SrAsH (P21/m, No. 11), (110) slab, d_slab = 15.8 Å | r2SCAN+D3(BJ)+SOC | electron affinity (EA): 2.7 eV
Sc2Pd5Al (Pbam, No. 55), lanthanum-on-scandium substitution (La_Sc), 1 in every 8 substituted | DFT-HSE06 | ΔE_sub: 1.1 eV
Ag4Al5 (P-1, No. 2) | DFT-r2SCAN | DOS near EF (about ±0.2 eV): 0.287 states/eV per atom
Ca2Rh2In7Sn (P1, No. 1), short dopant–dopant distance | PET-OMAD-S (machine-learned potential) | E_int of the pair (< 0 for attraction): 0.118 eV
Mo2Ir5Pt (Amm2, No. 38), neutral molybdenum vacancy (V_Mo) (site 1 of 2), 32-site supercell, all Δμ = 0 relative to the elemental phases | DFT-r2SCAN | E_f: 1.9 eV
tetragonal BaO2 (I4/mmm, No. 139), silicon-on-oxygen substitution (Si_O), 1 in every 16 substituted | r2SCAN+rVV10 | net μ_spin per cell: 2 μB | largest single-site spin moment (m_max): 0.179 μB
CaScZnGa, (110) film, ~7 Å thick | MS-PBEl | DOS near EF (about ±0.2 eV): 0.596 states/eV per atom
AgHgPS4 (Pc, No. 7), antimony-on-sulfur substitution (Sb_S) (site 1 of 4), 1 in every 16 substituted | DFT-HSE06 (remark: doubtful) | calculated maximum bandgap in the neighbourhood of the Fermi energy: 1.097 eV [expt.: undoped AgHgPS4 (Pc): band gap = 2.63 eV (optical band gap)]
Sc2SbTe (P4/mmm, No. 123), sulfur-on-tellurium substitution (S_Te), 1 in every 8 substituted | DFT-r2SCAN | lattice parameter a: 4.135 Å | c: 5.844 Å | average distance from the dopant site to its 6 nearest neighbors: 2.623 Å | volume change per atom: -1.692 %
CrRh2 (P63/mmc), (0001) surface, 19.1 Å film | PBEsol+DMFT | largest persistent d-electron local moment in the paramagnet: 0.299 μB | largest instantaneous d-shell magnetic moment: 2.095 μB | mass enhancement factor: 1.271
Sr2ZnPBi (P21/m, No. 11), (010) slab, d_slab = 4.5 Å | N12 | calculated lowest direct bandgap: 1.151 eV
CaCu2Si (P63/mmc, No. 194), (10-10) slab, d_slab = 10.5 Å | DFT-HSE06 | calculated energy gap: 0.0 eV